Calculated properties

1. tetragonal scheelite BiVO4 in I41/a: PBEsol lattice parameter a 5.112 Å, c lattice constant 11.57 Å, density 7.117 g/cm3, average nearest-neighbor distance 1.843 Å; vs expt.: a = 5.147, c = 11.722 Å (tetragonal scheelite type); BiVO4 (pucherite, Pbcn): density = 6.63 g/cm³ (calculated from unit cell, X-ray)
2. AgGaSe2 (silver gallium selenide) in R-3m: MACE-MPA-0 (machine-learned potential) cell volume per atom 20.9 Å³ per atom; vs expt.: AgGaSe2 (I-42d): volume = 24.42 Å³/atom (diffraction)
3. Fe5Ni in P4/mmm: r2SCAN (remark: not the ground state) average DOS within approximately ±0.2 eV of the Fermi level 0.681 states/eV per atom, spin polarization near the Fermi level -61.21 %, highest spin magnetic moment among all atomic sites 2.882 μ_B
4. ordered Cs0.6Li0.4I in Imm2: AK13 calculated band-gap energy 6.60 eV
5. Pt-Ni-Pd compound Pt8NiPd in P4/m: CHGNet 0.3.0 (machine-learned potential) cell volume per atom 15.3 Å³ per atom
6. Nb-V-Mo compound NbV2Mo in F-43m: PET-OMAD-S (machine-learned potential) G_VRH 30.20 GPa, E_VRH 85.78 GPa, elastic tensor component C11 256.6 GPa, elastic tensor component C12 140.8 GPa, elastic tensor component C44 18.92 GPa, ν (Hill average) 0.420
7. Pt-Au compound PtAu3 in P4/mmm: r2SCAN formation enthalpy 0.02 eV atom⁻¹
8. YbRu2Si2 (ytterbium ruthenium silicide) in I4/mmm: PET-OMat-S (machine-learned potential) cell volume per atom 16.4 Å³ per atom
9. Sr6SnPbNF in F-43m: SG4 formation enthalpy -1.15 eV atom⁻¹
10. Rh-Sn compound RhSn2 in Fm-3m, (001) in-plane biaxial strain of +1%: HSE06 (remark: without LO-TO splitting) highest-frequency Γ mode without LO–TO splitting 162 cm-1
11. Cu2CdZrS2Se2 in Fmm2: PBEsol electron effective mass 0.73 m_e
12. Mg-Pd compound Mg2Pd in I4/mcm: PBEsol (remark: doubtful) average DOS within approximately ±0.2 eV of the Fermi level 0.259 states/eV per atom
13. wurtzite MnTe: PET-OMat-S (machine-learned potential) (remark: not the ground state) cell volume per atom 32.3 Å³ per atom; vs expt.: MnTe (P63/mmc): volume = 25.20 Å³/atom (diffraction)
14. Ni-Al compound Ni5Al2 in R-3m: PBEsol compression modulus 193 GPa
15. Be2Sn2P3As in C2, +2.4% biaxial strain in the (001) plane, other dimensions held: HLE17 calculated band-gap energy 1.33 eV
16. Sr3S2Se in P-3m1: AM05 (remark: doubtful: it includes the strain energy of another functional's geometry) formation enthalpy -2.24 eV atom⁻¹
17. Mo-Ru-Rh-Al compound Mo2Ru4RhAl in R-3m: MACE-MPA-0 (machine-learned potential) (remark: without LO-TO splitting) highest-frequency Γ mode without LO–TO splitting 402 cm-1
18. Co-Ni compound CoNi7 in Cmmm: EAM (force field) cell volume per atom 10.9 Å³ per atom
19. Zr4Ga2CN in P-3m1: PBEsol ρ(300 K) 30.4 μΩ·cm
20. ordered AlP0.5Sb0.5 in R3m, 1 GPa: PBEsol cell volume per atom 24.3 Å³ per atom
21. Ta-Ru-Al compound TaRu2Al3 in P4mm: LDA (remark: doubtful: it includes the strain energy of another functional's geometry) formation enthalpy -0.53 eV atom⁻¹
22. SrAg2PbCl6 in R-3, -1.5% uniaxial strain along [1-100]: r2SCAN energy relative to the unstrained structure 0.371 meV/atom, stress along the uniaxial loading direction (positive for tension) -0.270 GPa
23. ZrHf2Se4Te2 in P3m1: r2SCAN+rVV10+SOC formation enthalpy -1.36 eV atom⁻¹
24. Ba-Rh-Cu compound BaRhCu2 in R-3m: HSE06 average DOS within approximately ±0.2 eV of the Fermi level 0.362 states/eV per atom, mean carrier speed at the Fermi energy 6.541 10⁵ m/s
25. NaLiMgTe2 (sodium lithium magnesium telluride) in P3m1: vdW-DF2 minimum optical phonon frequency ω_min at the Γ point (imaginary modes negative) 58.60 cm-1
26. Mg6HgS6Se in R3m: DD-r2SCANH+SOC calculated band-gap energy 2.99 eV
27. MgCdSTe in P3m1, +1% uniaxial strain along [0001]: PET-OMat-S+D3(BJ) (machine-learned potential) (remark: without LO-TO splitting) highest-frequency Γ mode without LO–TO splitting 347 cm-1
28. Ba3Rh6Zn2Cd in C2/m: PBEsol (remark: doubtful: it relaxed to a cell whose proportions differ from the given one's by over 8%) compression modulus 77 GPa
29. Sc6Sn2O (scandium tin oxide) in Fm-3m: PBEsol (remark: without LO-TO splitting) highest-frequency Γ mode without LO–TO splitting 408 cm-1
30. Ba2BiInS5 in Cmc21: r2SCAN cell volume per atom 27.8 Å³ per atom; vs expt.: volume = 27.36 Å³/atom (293 K, diffraction)
31. In3AlNSb3 in Amm2: HISS minimum optical phonon frequency ω_min at the Γ point (imaginary modes negative) 42.23 cm-1
32. Au-Sn compound AuSn in P6/mmm: r2SCAN+SOC calculated band-gap energy 0.00 eV; vs expt.: AuSn (B8_1, P63/mmc): band gap = 0 eV (a metal, no gap)